At the rev-vdW-DF2 level, GeF2 (Pnma) shows an atomic volume of 16.0 A^3/atom. Measurements on GeF2 (P212121) find a volume of 16.73 Å³/atom (diffraction). According to GGA-PBE, Sn₂Ge₂SSe₃ (R3̄m) (ε_biax = +2.4% in the (0001) plane) has an atomic volume of 25.4 A^3/atom. At the GGA-PBE level, Ga2SbAs (P-4m2) shows an atomic volume of 26.8 A^3/atom. According to rigid-ion Morse (force field), Ba₃Zr₂TiO₉ (P4/mmm) (ε_[110] = +1%, uniaxial) has an atomic volume of 14.2 A^3/atom. According to GGA-PBEsol, KBiHf2O6 (Amm2) (-0.75% biaxial strain in the (100) plane) has an atomic volume of 13.8 A^3/atom. At the GGA-PBE level, TiNb₂CN₂ (I4mm) (ε_[001] = +0.8%, uniaxial) shows an atomic volume of 10.7 A^3/atom. According to PET-OMAD-S (machine-learned potential), AuIn2Sb2 (P-1) (+1.5% biaxial strain in the (001) plane) has an atomic volume of 25.0 A^3/atom. According to PET-OMat-S (machine-learned potential), PbZnSSe (Pmm2) has an atomic volume of 26.8 A^3/atom. According to PET-OMAD-S+D3(BJ) (machine-learned potential), Ba₂TiSnO₆ (Fm3̄m) (P = 6 GPa) has an atomic volume of 12.6 A^3/atom. According to GGA-PBE, CsCl-type PdMn (remark: not the ground state) has an atomic volume of 15.2 A^3/atom. Experimentally, PdMn (Pm-3m) has a volume of 15.63 Å³/atom (diffraction). At the GGA-PBE level, B20 CoSi (P213) shows an atomic volume of 10.9 A^3/atom. According to PBE+D4, Zn₄Te₃O (P4̄3m) has an atomic volume of 23.6 A^3/atom. At the r²SCAN level, L12 LaPd₃ (Pm3̄m) shows an atomic volume of 18.7 A^3/atom. As measured, it has a volume of 18.98 Å³/atom (diffraction). At the SevenNet-l3i5+D3(BJ) (machine-learned potential) level, BaHgAsF (P4/nmm) shows an atomic volume of 23.0 A^3/atom. According to GGA-PBEsol, zirconium silicon sulfide (P4/nmm) (ε_biax = +1.2% in the (001) plane) has an atomic volume of 16.8 A^3/atom. Measurements on unstrained ZrSiS (P4/nmm) find a volume of 16.95 Å³/atom (diffraction). At the LDA level, NbW₂C₂N (P3m1) shows an atomic volume of 10.3 A^3/atom. At the GGA-PBEsol level, cuprite red copper oxide (ε_[111] = +3%, uniaxial) shows an atomic volume of 12.6 A^3/atom. Experimentally, unstrained Cu2O (Pn-3m) has a volume of 12.97 Å³/atom (diffraction). At the GGA-PBEsol level, LiO (P42/mmc) shows an atomic volume of 10.4 A^3/atom. Experiment gives LiO (P63/mmc) a volume of 8.37 Å³/atom (diffraction). According to r²SCAN, fluorite-type PtGa₂ has an atomic volume of 17.4 A^3/atom. When it is measured, the volume is 17.21 Å³/atom (diffraction). At the GGA-PBEsol level, PbAl₂ZrO₆ (I4̄2m) (P = 5 GPa) shows an atomic volume of 10.1 A^3/atom. According to GGA-PBE, Tl-2201 (TBCCO-2201) (I4/mmm) has an atomic volume of 16.6 A^3/atom. When Tl2Ba2CuO6 (Cmce) is measured, the volume is 15.87 Å³/atom (diffraction). According to r2SCAN+D3(BJ), lanthanum copper oxyselenide (P4/nmm) has an atomic volume of 17.8 A^3/atom. In the lab, it shows a volume of 18.19 Å³/atom (diffraction). At the GGA-PBEsol level, Hf₂NbO₆ (P3̄m1) shows an atomic volume of 10.4 A^3/atom. According to PET-OMAD-S (machine-learned potential), Zr₃Mo₃Si₂ (R32) (ε_biax = +1% in the (0001) plane) has an atomic volume of 16.7 A^3/atom. According to GGA-PBE, Hf₄ZrC₅ (I4/mmm) (ε_biax = +0.75% in the (001) plane) has an atomic volume of 12.8 A^3/atom. According to GGA-PBE, BaSrBi (Imm2) (ε_biax = -2.4% in the (100) plane) has an atomic volume of 41.8 A^3/atom. According to PET-OMat-S (machine-learned potential), Th₂BiN₂ (I4/mmm) (P = 2 GPa) has an atomic volume of 23.0 A^3/atom. Experiment gives Th2BiN2 (I4/mmm) at ambient pressure a volume of 22.62 Å³/atom (diffraction). According to CHGNet 0.3.0 (machine-learned potential), MnFeTe2 (P-3m1) (-1% uniaxial strain along [0001]) has an atomic volume of 19.7 A^3/atom. According to PET-OMAD-S+D3(BJ) (machine-learned potential), hawleyite (cadmium monosulfide) has an atomic volume of 24.0 A^3/atom. Experiment gives it a volume of 24.81 Å³/atom (diffraction). At the SevenNet-0 (machine-learned potential) level, Nb2Se3 (P21/m) (-1% biaxial strain in the (001) plane) shows an atomic volume of 20.7 A^3/atom. As measured, unstrained Nb2Se3 (P21/m) has a volume of 20.02 Å³/atom (diffraction). At the MACE-MPA-0 (machine-learned potential) level, Al₃Ta₂N₃O₄ (I4̄m2) shows an atomic volume of 12.0 A^3/atom. According to PET-OMAD-S (machine-learned potential), TaW₂MoN₄ (P3m1) has an atomic volume of 11.9 A^3/atom.